First-principles data

SevenNet-0 (machine-learned potential) predicts that Y4Ta2O11 [P-1] has a volume of 12.9 Å³/atom.
r2SCAN predicts that VCoSi [Pnma] (+1% biaxial strain in the (010) plane) has a lattice constant a of 5.990 Å, a lattice constant b of 3.479 Å, a lattice constant c of 6.839 Å, a density of 6.429 g/cm³, a mean distance to the nearest neighbour of 2.318 Å and a shortest distance from Si to its first shell of neighbours of 2.226 Å. Measurements on VCoSi (Pnma) find a = 5.954, b = 3.596, c = 6.856 Å (293 K, diffraction, on the paper's own axes).
PBEsol predicts that hexagonal InCu2AgPd2 [P-6m2] (under 8 GPa) has a volume of 14.1 Å³/atom.
evGW0@r2SCAN predicts that HfSn2SSe5 [P3m1] has a theoretical band gap of 1.42 eV.
HSEsol predicts that triclinic C8H9NSe [P-1] (remark: doubtful) has a hole mass (harmonic mean over directions) of 1.511 m_e.
HSE06 predicts that rhombohedral Al6InP7 [R3m] ([11-20] axis strained uniaxially by -2%) has a volume of 20.9 Å³/atom.
TASK predicts that Mg2Lu2O5 [P63/mmc] has an onset of strong absorption (10 per μm) of 6.121 eV, a reflectance at 589 nm of 7.182 %, a refractive index at 589 nm of 1.732, an extinction coefficient at 589 nm of 0.000, a refractive index at 193 nm of 2.064 and an extinction coefficient at 193 nm of 0.207.
r2SCAN gives orthorhombic LiRb4I5 [Immm] a formation energy of -1.73 eV/atom.